DFT results

When unstrained InSe (P-6m2) is measured, the band gap is 1.31 eV (4 K, near-band-edge photoluminescence peak).
Q: What does rev-vdW-DF2 give for epsilon-InSe in P-6m2 (-1.2% biaxial strain in the (0001) plane)?
A: The calculated minimum direct band gap is 0.362 eV.

Q: What does MN15-L give for LaCr2SiGeC in P4mm?
A: The density of electronic states g(E) within roughly 0.4 eV on either side of the Fermi level is 0.493 states/eV per atom, the spin polarization near EF is 58.83 % and the maximum spin magnetic moment on a single atom is 2.643 Bohr magnetons.

Q: What does DFT-HSE06 give for Rb2NaNbSe4 in #121?
A: The electron band mass is 0.82 m_0.

Task: estimate the DFT-PBEsol result for PrIrPt in #74.
Answer: magnetization M 0.68 Bohr magnetons per atom

Task: estimate the DFT-PBEsol result for Mg2AsP7 in P1 (+1% biaxial strain in the (001) plane) (remark: without LO-TO splitting).
Answer: top zone-centre optical mode 467 cm⁻¹

Q: What does DFT-PBEsol give for Y2Ag2Te in #187 (on the lattice of Y2Cu2Te)?
A: The average nearest-neighbor distance ⟨dNN⟩ is 2.770 Å and the Ag-site bond length averaged over the 3 nearest neighbours is 2.356 Å.

Q: What does DFT-r2SCAN give for CsRb2KS2 in #115 (+3.6% uniaxial strain along [100], other dimensions held)?
A: The average nearest-neighbor distance ⟨dNN⟩ is 3.365 Å, the shortest K–X distance (X in the first shell) is 3.312 Å and the longest K bond length in the first coordination shell is 3.400 Å.

Task: estimate the optB88-vdW result for MgSrCu2 in P63/mmc (remark: doubtful: it includes the strain energy of another functional's geometry).
Answer: E_form -0.14 eV atom⁻¹

Task: estimate the DFT-HSE06 result for CsAlTe2 in #15.
Answer: calculated bandgap 2.83 eV

Task: estimate the DFT-HSE06 result for InGa3P2Bi2 in Amm2.
Answer: density of electronic states g(E) within roughly 0.2 eV on either side of the Fermi level 0.014 states/eV per atom, Voigt–Reuss–Hill shear modulus 31.64 GPa, Hill-averaged Young's modulus 79.86 GPa, polycrystalline Poisson's ratio ν (Hill average) 0.262, vL (polycrystal) 3.991 km s⁻¹ and polycrystalline transverse sound velocity 2.267 km s⁻¹

Task: estimate the r2SCAN-L result for LaPd2Ga in #166.
Answer: V/N 20.9 Å3/atom

Task: estimate the DFT-r2SCAN result for ZrOSe in P4/nmm.
Answer: elastic modulus C33 182.9 GPa, elastic modulus C44 93.46 GPa, polycrystalline Poisson's ratio ν (Hill average) 0.274, vL (polycrystal) 6.134 km s⁻¹, polycrystalline transverse sound velocity 3.424 km s⁻¹ and Debye temperature ΘD from the average sound velocity 459.9 K